Ca1 O8 S2 Sr1 (R-3)
functional: r2SCAN+D4
static permittivity: 9

MgHg2ZnSe4 (R3m), +1.6% uniaxial strain along [0001]
functional: r2SCAN meta-GGA
lowest optical phonon at the zone centre (negative if imaginary): 20.09 cm⁻¹

Co8 Ni1 Rh1 (P4/m)
functional: SevenNet-0 (machine-learned potential)
volume: 11 Å³ per atom

aluminum arsenide (AlAs)
functional: DFT (PBEsol)
computed band gap: 1.3 eV
experimental value: band gap = 2.16 eV (approximate)

C2 Hg1 N2 S2 (C2/m), at 1.5 GPa
functional: PET-OMAD-S+D3(BJ) (machine-learned potential)
volume: 17 Å³ per atom
experimental value: C2 Hg1 N2 S2 (C2/m) at ambient pressure: volume = 20.12 Å³/atom (diffraction)

V6IrAu (Pm-3)
functional: r2SCAN meta-GGA
lattice constant a: 4.794 Å
density: 10.47 g/cm³
mean distance to the nearest neighbour: 2.422 Å

Mg1 Ti1 Zn2 (Fm-3m)
functional: MACE-MPA-0 (machine-learned potential)
volume: 16 Å³ per atom

Ag2 Ca1 Ga1 (R-3m)
functional: HSE06 hybrid DFT
elastic constant C13: 23.74 GPa
elastic constant C33: 34.67 GPa
elastic constant C44: 17.83 GPa
Poisson's ratio (Hill average): 0.267
longitudinal speed of sound in a polycrystal: 3.431 km/s
transverse speed of sound in a polycrystal: 1.935 km/s

N4 S5 (P2_1)
functional: r2SCAN+D3(BJ)
remark: without LO-TO splitting
top optical phonon: 1469 cm⁻¹

Mg1 Te2 Zn1 (I-42d), biaxially strained by +0.5% in the (110) plane
functional: HSEsol+SOC
remark: without LO-TO splitting
top optical phonon: 262 cm⁻¹

GaIn2AlN4 (Cmmm)
functional: HSE06 hybrid DFT
volume: 11 Å³ per atom

Cu6 Ge1 Pd1 (P-6m2)
functional: r2SCAN+rVV10
energy of formation: -0.1 eV per atom

TiTe3 (P21/m), at 2 GPa
functional: HSE06+D3(BJ)
remark: without LO-TO splitting
top optical phonon: 292 cm⁻¹

Ag3 As2 O8 Sc1 (C2/m), at 8 GPa
functional: r2SCAN meta-GGA
volume: 12 Å³ per atom

Hf1 Mg1 O6 Sc1 Y1 (R3)
functional: HSE06 hybrid DFT
computed band gap: 6.3 eV

C1 Lu2 N2 O2 (P-3m1)
functional: r2SCAN meta-GGA
volume: 13 Å³ per atom

Al1 Ga1 La2 O6 (R-3)
functional: r2SCAN meta-GGA
mean electron mass: 1.20 electron masses

As1 B4 P1 Sb2 (Amm2), biaxially strained by +0.75% in the (010) plane
functional: MS2
computed smallest direct gap: 1.003 eV

MgZn4Te4S (I-4)
functional: DFT (PBEsol)
volume: 27 Å³ per atom

Ni1 P1 Ru1 (F-43m)
functional: HSE06 hybrid DFT
density of states within about 0.4 eV of the Fermi level: 0.408 states/eV per atom
highest zone-centre vibration of the computed cell: 436.5 cm⁻¹

Bi1 Li2 O4 Sb1 (P2/m)
functional: r2SCAN+D3(BJ)
mean electron mass: 0.41 electron masses

Mg2 O4 Pt1 (Cmmm)
functional: HSE06 hybrid DFT
computed band gap: 3.8 eV

WCo3Al2 (P4/mmm), +1.5% biaxial strain in the (001) plane, other dimensions held
functional: EAM (force field)
remark: doubtful: it relaxed to a cell whose proportions differ from the given one's by over 8%; without LO-TO splitting
top optical phonon: 275 cm⁻¹

cadmium orthosilicate (Cd2SiO4) (I-42m)
functional: r2SCAN+D3(BJ)-ATM
volume: 15 Å³ per atom

Cd2 S1 Se3 Zn2 (Amm2)
functional: AK13
computed band gap: 2.3 eV

N3 Nb1 V5 (Cm)
functional: PET-OMat-S (machine-learned potential)
transverse speed of sound in a polycrystal: 4.131 km/s
elastic Debye temperature: 615.8 K

orthorhombic lanthanum indate (Pnma), -0.75% [100] uniaxial strain
functional: r2SCAN meta-GGA
lowest optical phonon at the zone centre (negative if imaginary): 74.70 cm⁻¹
mean electronic relative permittivity: 4.474
long-wavelength refractive index (mean over directions): 2.115

Ge1 O8 Ti3 (Pmmm)
functional: G0W0+BSE
refractive index at 589 nm with excitons: 2.585

C2 Hf1 N1 Zr2 (P-3m1)
functional: vdW-DF-cx
remark: doubtful: it includes the strain energy of another functional's geometry
energy of formation: -1.5 eV per atom

Ag2 Ga1 In1 O4 (P-3m1)
functional: DFT (PBEsol)
volume: 13 Å³ per atom

Cd2 Mg1 O3 (P-3m1)
functional: r2SCAN meta-GGA
remark: without LO-TO splitting
top optical phonon: 522 cm⁻¹

PNbO4 (Cmcm)
functional: HSE06 hybrid DFT
computed smallest direct gap: 3.552 eV